* CuPt-ordered Ga2PAs [R3m]: GW (G0W0@LDA) calculated energy gap 1.18 eV; vs expt.: Ga2PAs (alloy, F-43m): band gap = 2.0 eV (300 K)
* Hf2GeO6 [I4/mmm], at 8 GPa: SCAN calculated energy gap 0.50 eV
* Li2CdPb [Fm-3m], constrained to the Li2MgPb lattice: r2SCAN calculated energy gap 0.00 eV
* In3Al2As3Bi2 [Cm], constrained to the In3Al2As3Sb2 lattice: PBE+D3(BJ) calculated energy gap 0.00 eV
* Ti4Co7Ge3Si3 [R3m], at 8 GPa: LAK calculated energy gap 0.00 eV
* Au8Sb3As [P4mm], on the lattice of Cu8Sb3As: PBEsol calculated energy gap 0.00 eV
* TiSiO4 [C2], +0.5% (001) biaxial strain: WC calculated energy gap 3.86 eV
* InCrO3 [R3c], (11-20) biaxial strain, ε_∥ = +2%, ε_⊥ = 0: LDA calculated energy gap 0.66 eV
* InHgAsS3 [Cc]: HSE06@PBE calculated energy gap 1.47 eV
* SnGeSiN4 [Pm]: PBE0@PBE calculated energy gap 3.55 eV
* Li2AgAl [F-43m]: WC calculated energy gap 0.00 eV
* ZrTi3O8 [C222], +0.5% [010] uniaxial strain: r2SCANh calculated energy gap 3.48 eV
* SrPbRu2O6 [I-42m]: LDA calculated energy gap 0.00 eV
* TaNbO5 [I4mm]: PBE calculated energy gap 1.32 eV
* BaSrHf2O6 [P4/mmm]: HSE06 calculated energy gap 5.19 eV
* tetragonal perovskite PbVO3, non-spin-polarized: LDA+U calculated energy gap 0.00 eV
* Cs2Se [P63/mmc]: r2SCAN calculated energy gap 2.49 eV
* Ga3AlP2As2 [Cm], +0.75% uniaxial strain along [001]: HSEsol calculated energy gap 1.76 eV
* Ge4P2BrI [Cm], constrained to the Ge4As2BrI lattice: PBE calculated energy gap 0.29 eV
* SiZrO4 [Cmmm]: HSE06 calculated energy gap 3.10 eV; vs expt.: SiZrO4 (phase not stated): band gap = 6.5 eV (approximate)
* Sn9Si3O16 [C222], +3% biaxial strain in the (001) plane: HSEsol calculated energy gap 2.43 eV
* W2S3Se [P3m1], +1.2% (0001) biaxial strain: MS2 calculated energy gap 0.75 eV
* In2PAs [R3m]: HSE06+D3(BJ) calculated energy gap 0.83 eV
* zinc-blende AlP [F-43m]: HSE06 calculated energy gap 2.28 eV; vs expt.: band gap = 2.45 eV (300 K, indirect absorption edge)